First-principles data

| Compound | Symmetry | Case | Functional | Result | expt. |
|---|---|---|---|---|---|
| cubic Fr$_2$TeAt$_6$ | Fm$\bar{3}$m, No. 225 | - | r²SCAN+rVV10, harmonic | frequency of the lowest-lying optic mode at the Brillouin-zone centre (r²SCAN, imaginary taken as negative) 16 cm^-1; highest q = 0 phonon frequency from the analytic part of the r2SCAN dynamical matrix 142 cm^-1; lowest cell-doubling phonon frequency (r2SCAN, negative if imaginary) 16 cm^-1; most negative vibrational frequency with the r2SCAN meta-GGA (0 if all frequencies are real) 0 cm^-1; highest r2SCAN phonon frequency 156 cm^-1; mean phonon wavenumber at the r²SCAN level 52 cm^-1 | - |
| cubic CsRaBiThO$_6$ | F$\bar{4}$3m, No. 216 | - | r²SCAN, harmonic | frequency of the lowest-lying optic mode at the Brillouin-zone centre (r²SCAN, imaginary taken as negative) 68 cm^-1; highest q = 0 phonon frequency from the analytic part of the r2SCAN dynamical matrix 661 cm^-1; lowest cell-doubling phonon frequency (r2SCAN, negative if imaginary) 51 cm^-1; most negative vibrational frequency with the r2SCAN meta-GGA (0 if all frequencies are real) 0 cm^-1; highest r2SCAN phonon frequency 671 cm^-1; mean phonon wavenumber at the r²SCAN level 244 cm^-1 | - |
| β-TeO$_3$ | - | - | r²SCAN, harmonic | frequency of the lowest-lying optic mode at the Brillouin-zone centre (r²SCAN, imaginary taken as negative) 227 cm^-1; highest q = 0 phonon frequency from the analytic part of the r2SCAN dynamical matrix 847 cm^-1; lowest cell-doubling phonon frequency (r2SCAN, negative if imaginary) 95 cm^-1; most negative vibrational frequency with the r2SCAN meta-GGA (0 if all frequencies are real) 0 cm^-1; highest r2SCAN phonon frequency 873 cm^-1; mean phonon wavenumber at the r²SCAN level 419 cm^-1 | - |
| LuOCl | P4/nmm | - | r²SCAN, harmonic | frequency of the lowest-lying optic mode at the Brillouin-zone centre (r²SCAN, imaginary taken as negative) 84 cm^-1; highest q = 0 phonon frequency from the analytic part of the r2SCAN dynamical matrix 569 cm^-1; lowest cell-doubling phonon frequency (r2SCAN, negative if imaginary) 28 cm^-1; most negative vibrational frequency with the r2SCAN meta-GGA (0 if all frequencies are real) -30 cm^-1; highest r2SCAN phonon frequency 642 cm^-1 | - |
| tetragonal CsLi$_2$AsS$_4$ | I$\bar{4}$2m, No. 121 | element: Li | r²SCAN+rVV10, harmonic | frequency of the lowest-lying optic mode at the Brillouin-zone centre (r²SCAN, imaginary taken as negative) 48 cm^-1; highest q = 0 phonon frequency from the analytic part of the r2SCAN dynamical matrix 408 cm^-1; lowest cell-doubling phonon frequency (r2SCAN, negative if imaginary) 25 cm^-1; most negative vibrational frequency with the r2SCAN meta-GGA (0 if all frequencies are real) 0 cm^-1; highest r2SCAN phonon frequency 435 cm^-1; mean phonon wavenumber at the r²SCAN level 203 cm^-1 | - |
| CsCl-type RhBe | - | - | r²SCAN, harmonic | frequency of the lowest-lying optic mode at the Brillouin-zone centre (r²SCAN, imaginary taken as negative) 428 cm^-1; highest q = 0 phonon frequency from the analytic part of the r2SCAN dynamical matrix 428 cm^-1; lowest cell-doubling phonon frequency (r2SCAN, negative if imaginary) 121 cm^-1; most negative vibrational frequency with the r2SCAN meta-GGA (0 if all frequencies are real) 0 cm^-1; highest r2SCAN phonon frequency 463 cm^-1; mean phonon wavenumber at the r²SCAN level 294 cm^-1 | - |
| monoclinic Sr(OH)F | Cm, No. 8 | - | r²SCAN+rVV10, harmonic | frequency of the lowest-lying optic mode at the Brillouin-zone centre (r²SCAN, imaginary taken as negative) 46 cm^-1; highest q = 0 phonon frequency from the analytic part of the r2SCAN dynamical matrix 3851 cm^-1; lowest cell-doubling phonon frequency (r2SCAN, negative if imaginary) -47 cm^-1; most negative vibrational frequency with the r2SCAN meta-GGA (0 if all frequencies are real) -47 cm^-1; highest r2SCAN phonon frequency 3852 cm^-1 | - |
| HfMnRh2 | Fm-3m | - | r²SCAN, harmonic | frequency of the lowest-lying optic mode at the Brillouin-zone centre (r²SCAN, imaginary taken as negative) 163 cm^-1; highest q = 0 phonon frequency from the analytic part of the r2SCAN dynamical matrix 210 cm^-1; lowest cell-doubling phonon frequency (r2SCAN, negative if imaginary) 93 cm^-1; most negative vibrational frequency with the r2SCAN meta-GGA (0 if all frequencies are real) 0 cm^-1; highest r2SCAN phonon frequency 234 cm^-1; mean phonon wavenumber at the r²SCAN level 159 cm^-1 | - |
| monoclinic OsSbS | P2$_1$/c, No. 14 | - | r²SCAN, harmonic | frequency of the lowest-lying optic mode at the Brillouin-zone centre (r²SCAN, imaginary taken as negative) 110 cm^-1; highest q = 0 phonon frequency from the analytic part of the r2SCAN dynamical matrix 430 cm^-1; lowest cell-doubling phonon frequency (r2SCAN, negative if imaginary) 71 cm^-1; most negative vibrational frequency with the r2SCAN meta-GGA (0 if all frequencies are real) 0 cm^-1; highest r2SCAN phonon frequency 430 cm^-1; mean phonon wavenumber at the r²SCAN level 224 cm^-1 | - |
| monoclinic Sr(ClO$_4$)$_2$ | C2/m, No. 12 | - | r²SCAN, harmonic | frequency of the lowest-lying optic mode at the Brillouin-zone centre (r²SCAN, imaginary taken as negative) 56 cm^-1; highest q = 0 phonon frequency from the analytic part of the r2SCAN dynamical matrix 1167 cm^-1; lowest cell-doubling phonon frequency (r2SCAN, negative if imaginary) 33 cm^-1; most negative vibrational frequency with the r2SCAN meta-GGA (0 if all frequencies are real) 0 cm^-1; highest r2SCAN phonon frequency 1262 cm^-1; mean phonon wavenumber at the r²SCAN level 488 cm^-1 | - |
| trigonal LiMg$_3$S$_2$Br$_3$ | P3m1, No. 156 | - | r²SCAN+rVV10, harmonic | frequency of the lowest-lying optic mode at the Brillouin-zone centre (r²SCAN, imaginary taken as negative) 26 cm^-1; highest q = 0 phonon frequency from the analytic part of the r2SCAN dynamical matrix 437 cm^-1; lowest cell-doubling phonon frequency (r2SCAN, negative if imaginary) 12 cm^-1; most negative vibrational frequency with the r2SCAN meta-GGA (0 if all frequencies are real) 0 cm^-1; highest r2SCAN phonon frequency 478 cm^-1; mean phonon wavenumber at the r²SCAN level 197 cm^-1 | - |
| cubic YCu$_3$Al$_4$O$_{12}$ | Im$\bar{3}$, No. 204 | - | r²SCAN, harmonic | frequency of the lowest-lying optic mode at the Brillouin-zone centre (r²SCAN, imaginary taken as negative) 156 cm^-1; highest q = 0 phonon frequency from the analytic part of the r2SCAN dynamical matrix 697 cm^-1; lowest cell-doubling phonon frequency (r2SCAN, negative if imaginary) 127 cm^-1; most negative vibrational frequency with the r2SCAN meta-GGA (0 if all frequencies are real) 0 cm^-1; highest r2SCAN phonon frequency 741 cm^-1; mean phonon wavenumber at the r²SCAN level 441 cm^-1 | - |
| BiGaO3 | Cm | - | r²SCAN+rVV10, harmonic | frequency of the lowest-lying optic mode at the Brillouin-zone centre (r²SCAN, imaginary taken as negative) 81 cm^-1; highest q = 0 phonon frequency from the analytic part of the r2SCAN dynamical matrix 655 cm^-1; lowest cell-doubling phonon frequency (r2SCAN, negative if imaginary) -35 cm^-1; most negative vibrational frequency with the r2SCAN meta-GGA (0 if all frequencies are real) -35 cm^-1; highest r2SCAN phonon frequency 735 cm^-1 | - |
| DyB3O6 | P1 | - | r²SCAN+rVV10, harmonic | frequency of the lowest-lying optic mode at the Brillouin-zone centre (r²SCAN, imaginary taken as negative) 110 cm^-1; highest q = 0 phonon frequency from the analytic part of the r2SCAN dynamical matrix 1473 cm^-1; lowest cell-doubling phonon frequency (r2SCAN, negative if imaginary) 24 cm^-1; most negative vibrational frequency with the r2SCAN meta-GGA (0 if all frequencies are real) 0 cm^-1; highest r2SCAN phonon frequency 1555 cm^-1; mean phonon wavenumber at the r²SCAN level 621 cm^-1 | - |
| cubic Rb$_2$TiF$_6$ | - | - | r²SCAN+rVV10, harmonic | frequency of the lowest-lying optic mode at the Brillouin-zone centre (r²SCAN, imaginary taken as negative) 72 cm^-1; highest q = 0 phonon frequency from the analytic part of the r2SCAN dynamical matrix 602 cm^-1; lowest cell-doubling phonon frequency (r2SCAN, negative if imaginary) 37 cm^-1; most negative vibrational frequency with the r2SCAN meta-GGA (0 if all frequencies are real) 0 cm^-1; highest r2SCAN phonon frequency 663 cm^-1; mean phonon wavenumber at the r²SCAN level 244 cm^-1 | - |
| hexagonal Li$_2$O$_2$ | P$\bar{6}$m2, No. 187 | - | r²SCAN, harmonic | frequency of the lowest-lying optic mode at the Brillouin-zone centre (r²SCAN, imaginary taken as negative) 251 cm^-1; highest q = 0 phonon frequency from the analytic part of the r2SCAN dynamical matrix 841 cm^-1; lowest cell-doubling phonon frequency (r2SCAN, negative if imaginary) 70 cm^-1; most negative vibrational frequency with the r2SCAN meta-GGA (0 if all frequencies are real) 0 cm^-1; highest r2SCAN phonon frequency 843 cm^-1; mean phonon wavenumber at the r²SCAN level 401 cm^-1 | Li2O2 (P63/mmc): highest zone-centre phonon = 790 cm⁻¹ (powder, Raman) |